formula, symmetry, case, functional, theoretical bandgap energy [eV], experiment
Al3TiN4(100) surface, I4/mmm, 4.1-Å-thick slab, DFT-HSE06, 0.00, -
Mg2Y3Au3Zn, Amm2, -, DFT-HSE06, 0.00, -
β-strontium carbodiimide(10-10) surface, -, 4.6-Å-thick slab, DFT-PBEsol, 1.83, -
CSi3, Cmme, -, DFT-HSE06, 0.00, -
Co2NiAl5, I4mm, "(100) surface, 7.9 Å film", DFT-PBEsol, 0.00, -
CoTaTe5, Cmcm, "two-dimensional (2D) nanosheet, 1L nanosheet", PBEsol+DMFT, 0.00, -
GeSi3(001) surface, Pmmn, "hydrogen-terminated film, 21.9 Å thick", HSE12, 1.62, -
Ni6Pt2Fe(100) surface, C2/m, 7.7-Å-thick slab, PBEsol+DMFT, 0.00, -
Ba2OHI(100) surface, C2/m, 12.2-Å-thick slab, HISS, 4.41, -
Al2In2N3P(11-20) surface, P3m1, 8.5-Å-thick slab, DFT-HSE06, 0.99, -
HfPo(001) surface, Fm-3m, 11.9-Å-thick slab, PBEsol+SOC, 0.00, -
Bi2ZnO4(010) surface, C2/m, 6.8-Å-thick slab, DFT-HSE06, 3.44, -
In4SbSe3(100) surface, I4/mmm, 8.8-Å-thick slab, DFT-HSE06, 0.00, -
Bi4Ti, C2/c, -, HISS, 0.00, -
Ga2Rh2Y, P4/nmm, -, DFT-HSE06, 0.00, -
Sn4SSe7, Cm, "two-dimensional (2D) nanosheet, 1L nanosheet", HSE03, 1.32, -
MoIr, P4/mmm, "(110) surface, 3.9 Å film", DFT-r2SCAN, 0.00, "bulk MoIr (Pmma): band gap 0 eV (a metal, no gap)"
AlLuSi, Cmcm, -, DFT-PBEsol, 0.00, -
tetragonal YNbO4, I41/a, -, DFT-HSE06, 5.57, YNbO4 (C2/c): band gap 4.4 eV (transmittance)
NbPdSi, Pnma, "(010) surface, 3.7 Å film", HSE12s, 0.00, -
Pt4Rh4Mo(110) surface, I4/mmm, 11.5-Å-thick slab, r²SCAN+D3(BJ), 0.00, -
TaPd2, Immm, -, DFT-r2SCAN, 0.00, -
Mg2Pd, I4/mcm, "(101) surface, 4.2 Å film", DFT-HSE06, 0.00, -
AlCoTi(110) surface, Cmcm, 10.9-Å-thick slab, optB86b-vdW, 0.00, -